Calculated properties

At the DFT (LDA) level, AlGa₂N₃ (No. 119) shows a volume of 11 Å³/atom. According to PBEsol+D3, zinc-blende beryllium telluride ((001) biaxial strain, ε = -1.6%) has a volume of 21 Å³/atom. At the PET-OMat-S (machine-learned potential) level, antifluorite lithium sulfide shows a volume of 15 Å³/atom. Experiment gives it a volume of 15.62 Å³/atom (diffraction). According to PET-OMat-S (machine-learned potential), LiNi2Si (Fm-3m) has a volume of 11 Å³/atom. At the DFT-PBEsol level, tantalum diarsenide (No. 139) shows a volume of 16 Å³/atom. According to DFT-PBEsol, Li3In2 (R-3m) has a volume of 18 Å³/atom. Experiment gives Li3In2 (R-3m) a volume of 19.18 Å³/atom (diffraction). At the DFT (LDA) level, aluminum hydride (No. 167) ((101̄0) biaxial strain, ε = +1%) shows a volume of 8 Å³/atom. Experiment gives unstrained AlH3 (Pnnm) a volume of 9.52 Å³/atom (293 K, diffraction). At the PET-OMAD-S (machine-learned potential) level, β-mercury sulfide (No. 216) shows a volume of 25 Å³/atom. Measurements on it find a volume of 25.05 Å³/atom (diffraction).